With DFT-r2SCAN, we obtain for Cr8Tc [R-3] a max. atomic moment of 2.30 μ_B, a saturation magnetisation μ_0M_s of 0.00 T, an absolute value of the spin polarization at E_F of 0.00 % and a FM stabilisation energy against the most favourable competing order of -233 meV per magnetic atom.
Calculations on Cu2CdGeTeS3 [Cm] (temperature: 600, bands: hse06, doping: 19) with Boltzmann transport with scattering in proportion to the density of states (r2SCAN's bands fitted to HSE06's, with spin-orbit coupling) yield a S (n_e = 10¹⁹ cm⁻³, T = 600 K, τ⁻¹ ∝ DOS) of -113 μV K⁻¹ and a Seebeck coefficient α at n_h = 10¹⁹ cm⁻³ and T = 600 K with relaxation time τ ∝ 1/DOS of 323 μV K⁻¹.
Calculations on K3GdI6 [C2] with r2SCAN+rVV10 yield a calculated bandgap energy of 2.74 eV.
With DD-r2SCANH with spin-orbit coupling, we obtain for Cu2B2Se3S [C2] an excess of the smallest direct bandgap over the fundamental bandgap at the DD-r2SCANH level of 0.00 eV.
With r2SCAN with independent particles and HSE06's gap, at long wavelengths, we obtain for Dy2SiO5 [C2/c] (gap: HSE06, wavelength: 589, thickness: 500) a zero-frequency IPA refractive index n(0) of 1.781 and an independent-particle birefringence Δn in the long-wavelength limit of 0.023.
Calculations on MgBePb2As4 [I-4] with r2SCAN+rVV10 yield a magnetic moment per atom of 0.00 Bohr magnetons per atom.
With r2SCAN+rVV10, we obtain for alpha-cristobalite SiO2 [P41212] a K_0 of 18 GPa. When it is measured, the bulk modulus is 16.4 GPa (single crystal, Brillouin scattering).
Calculations on In3AlAs4 [P-43m] with r2SCAN+rVV10 yield a calculated bandgap energy of 0.75 eV.